Simulation summary

Cu [Fm-3m], +2% equibiaxial strain in (001), other strain components zero
functional: revPBE
average DOS within approximately ±0.2 eV of the Fermi level: 0.301 states/eV per atom
avg. Fermi velocity vF: 10.89 10⁵ m/s

Pb2MnTaSi2 [C2/m]
functional: revPBE
average DOS within approximately ±0.2 eV of the Fermi level: 0.579 states/eV per atom
spin polarization P close to the Fermi level: -26.15 %
largest local magnetic moment (spin contribution): 3.652 Bohr magnetons

ordered NaCl0.8Br0.2 [R-3m], (0001) plane strained biaxially by -1.5%
functional: PBEsol0
computed Eg (direct): 6.102 eV

Ca4SbAs [I4mm]
functional: GGA-PBEsol
ΔEf: -0.92 eV atom⁻¹

NiO [R-3m]
functional: GGA-PBE
largest local magnetic moment (spin contribution): 1.342 Bohr magnetons
experiment: ordered moment 2 μB (rhombohedral, for Ni, neutron diffraction)

Mn3Pt [P-4m2]
functional: DFT-LDA
computed energy gap: 0.00 eV
experiment: Mn3Pt (cubic L1_2, Pm-3m): band gap 0 eV (metallic, no gap)

TaMo2TiO8 [Pmm2]
functional: rVV10
average DOS within approximately ±0.4 eV of the Fermi level: 0.388 states/eV per atom

BAlAsSb [Pmm2]
functional: r2SCAN+D3(BJ)
remark: doubtful
average DOS within approximately ±0.2 eV of the Fermi level: 0.038 states/eV per atom

ordered Si0.5Ge0.5 [Amm2]
functional: HSE
computed Eg (direct): 1.177 eV

CaCdMnO4 [I4mm]
functional: GGA-PBEsol
total magnetic moment per atom: 0.00 Bohr magnetons per atom

AlInAsSb [Pmm2]
functional: PET-OMat-S (machine-learned potential)
Hill-averaged shear modulus GH: 26.21 GPa
Young's modulus (Voigt–Reuss–Hill average): 66.72 GPa
Voigt-Reuss-Hill Poisson ratio ν_VRH: 0.273
Vickers hardness HV from an empirical formula: 3.957 GPa
polycrystalline P-wave velocity: 4.210 km s⁻¹
speed of sound (shear waves, polycrystal): 2.353 km s⁻¹

AlB7N8 [Cmm2], uniaxial strain ε = -1% along [001]
functional: PET-OMat-S+D3(BJ) (machine-learned potential)
atomic volume: 9.2 A^3/atom

MoWSe2Te2 [P3m1]
functional: DFT-LDA
remark: doubtful: the k-points may have missed a band edge, or a crossing of bands
conduction-band effective mass: 0.53 mₑ

ZrMoS4 [P-6m2]
functional: rev-vdW-DF2
ΔEf: -1.22 eV atom⁻¹

Ga2BiLaO6 [P4/mmm], under 12 GPa
functional: GGA-PBE
remark: doubtful
mh* (harmonic average over directions): 1.251 mₑ

GePb2C2Sn [P3m1]
functional: GGA-PBE
atomic volume: 22.6 A^3/atom

Co7MgO8 [P3m1]
functional: SevenNet-0 (machine-learned potential)
remark: not the ground state
compression modulus: 102 GPa

L12 PbPt3
functional: optB88-vdW
atomic volume: 17.9 A^3/atom
experiment: volume 16.71 Å³/atom (diffraction)

PbSbAsO6 [P-31c], (0001) plane strained biaxially by -2.4%
functional: GGA-PBEsol
length of lattice vector a: 5.016 Å
cell parameter along the c axis: 11.09 Å
ρ_calc: 6.874 g cm⁻³
average nearest-neighbor distance ⟨dNN⟩: 1.940 Å
shortest Sb nearest-neighbour distance: 1.983 Å
longest Sb–neighbour distance in the first coordination sphere: 1.983 Å

Bi2FeAlO6 [R-3], +2% biaxial strain in the (0001) plane
functional: SevenNet-l3i5 (machine-learned potential)
strain-induced change in total energy: 8.055 meV/atom
half-trace of the in-plane stress tensor (compression negative): 5.298 GPa

ZrAl2 [Fddd]
functional: GGA-PBE
lowest optical phonon frequency at Γ (imaginary shown as negative): -73.18 cm-1

Ti5ZrN6 [C2/m], uniaxial strain ε = +1.2% along [100]
functional: GGA-PBE
length of lattice vector a: 16.03 Å
b lattice parameter: 3.042 Å
cell parameter along the c axis: 5.282 Å
ρ_calc: 5.677 g cm⁻³
average nearest-neighbor distance ⟨dNN⟩: 2.124 Å
shortest N nearest-neighbour distance: 2.097 Å

NaYBi6 [P4/mmm]
functional: GGA-PBE
average DOS within approximately ±0.2 eV of the Fermi level: 0.472 states/eV per atom

NbVN2 [P3m1], under 6 GPa
functional: revPBE
computed energy gap: 0.00 eV